Mg3Ge2CN6 in C2/m by DFT-LDA (remark: doubtful: the cell and its end members may not have kept one structure) → energy of mixing from MgCN2 and MgGeN2 in the R-3m structure 410.6 meV/atom
In2Al2PAs3 in P3m1 by BLYP → volume 27.3 Å³/atom
Li4AgAu3Se4 in C2/m, no. 12 by r2SCAN meta-GGA (remark: doubtful: it relaxed to a cell whose proportions differ from the given one's by over 8%) → transverse speed of sound in a polycrystal 1.067 km/s, elastic Debye temperature 128.5 K
ScSnTe3 in P-31m, no. 162 by rev-vdW-DF2 → formation energy -0.64 eV/atom
In2Al4P3As3 in P3m1, no. 156, +1% biaxial strain in the (0001) plane by DFT (PBEsol) (remark: without LO-TO splitting) → highest zone-center phonon frequency 445 cm-1
TiRhCuAl in F-43m, no. 216 by BEEF-vdW → elastic constant C44 84.62 GPa, Poisson's ratio (Hill average) 0.353, longitudinal speed of sound in a polycrystal 5.641 km/s, transverse speed of sound in a polycrystal 2.689 km/s, elastic Debye temperature 371.4 K
Cu2CdSiS4 in Pmn21, at 7.5 GPa by DFT (PBEsol) (remark: without LO-TO splitting) → highest zone-center phonon frequency 559 cm-1
ordered In0.2Al0.8P0.8Sb0.2 in R3m, no. 160, -1.5% uniaxial strain along [11-20] by r2SCAN meta-GGA → volume 23.0 Å³/atom
Hf4AsN2S in P-6m2, no. 187, on the lattice of Hf4AuN2S by r2SCAN+SOC → density of states within about 0.2 eV of the Fermi level 0.366 states/eV per atom
ordered Ga1.5Al0.5AsBi in P3m1, no. 156 by r2SCAN meta-GGA (remark: doubtful: two programs disagree under PBEsol; metallic, and in good metals electrons carry most of the heat; the lattice part leaves out scattering by electrons, so may be too high) → mean lattice thermal conductivity at 300 K 8.845 W/(m K), lattice thermal conductivity across the c axis at 300 K 10.51 W/(m K), lattice thermal conductivity along the c axis at 300 K 5.509 W/(m K), mean lattice thermal conductivity at 300 K with a single isotope of each element 8.895 W/(m K)
Ag2CdSnSe2Te2 in Fmm2, no. 42 by PET-OMAD-S (machine-learned potential) (remark: without LO-TO splitting) → highest zone-center phonon frequency 202 cm-1
Sr2TiO4 in Pbam by HSE06 hybrid DFT → calculated band gap 4.27 eV; vs experiment: Sr2TiO4 (I4/mmm): band gap 3.25 eV (powder, photoelectrochemical photocurrent spectrum)
ordered Mg0.5Cd0.5Sc in P4/mmm, no. 123 by r2SCAN meta-GGA (remark: without LO-TO splitting) → highest zone-center phonon frequency 275 cm-1
Li2CdSnTeSe3 in Cm by HISS → volume 27.3 Å³/atom
MoSTe in C2/m, no. 12 by rVV10 → density of states within about 0.2 eV of the Fermi level 0.400 states/eV per atom
CuAgIn in Cc, no. 9 by HSE06 hybrid DFT → bulk modulus 82 GPa